compound  space group  system  functional  remark  volume [Å³/atom]  lab value
SnHfS₄  P-3m1, No. 164  SL with (m, n) = (1, 1)  PET-MAD-S 1.6+D3(BJ) (machine-learned potential)  -  23  -
Pt₂La₂IBr  C2/m, No. 12  -  r²SCAN+D3(BJ)  -  31  -
antiperovskite Sr3SnO  Pm-3m  +2.4% biaxial strain in the (001) plane  HSEsol  -  27  -
Te₃SeO₈  C2, No. 5  under 8 GPa pressure  HSE06  -  13  Te3SeO8 (P-1) at ambient pressure: volume = 14.64 Å³/atom (diffraction)
rock-salt PbSe  Fm-3m  -  r²SCAN  -  29  volume = 28.71 Å³/atom (diffraction)
Cu₂Ba  Cmmm, No. 65  -  SOGGA  -  23  -
Au₅Ni  Cmmm, No. 65  -  r²SCAN-L  -  17  -
Ga₂Rh₂Ge  P-3m1, No. 164  -  LDA  -  15  -
La2RuPtSi6  Amm2  -  PBEsol  -  18  -
CrCu3  Pm-3m  -  r²SCAN  not the ground state  13  -
AgLaTe  P4/nmm, No. 129  +1.5% uniaxial strain parallel to [100]  r²SCAN+SOC  -  30  -
chalcopyrite AgAlSe2  I-42d  -  optPBE-vdW  -  26  volume = 23.83 Å³/atom (diffraction)